## Th2BiN2 (I4/mmm), at 1 GPa
PET-OMat-S (machine-learned potential) results
average volume per atom: 23 Å³ per atom
measured: Th2BiN2 (I4/mmm) at ambient pressure: volume 22.62 Å³/atom (diffraction)

## w-boron nitride, (10-10) plane strained biaxially by +0.8%
PET-OMat-S (machine-learned potential) results
average volume per atom: 6 Å³ per atom
measured: unstrained BN (F-43m): volume 5.91 Å³/atom (diffraction)

## TiWO5 (I4mm, no. 107), external pressure of 9 GPa
DFT-PBE results
average volume per atom: 17 Å³ per atom

## CsHfF3 (Pm-3m, no. 221)
DFT-r2SCAN results
average volume per atom: 17 Å³ per atom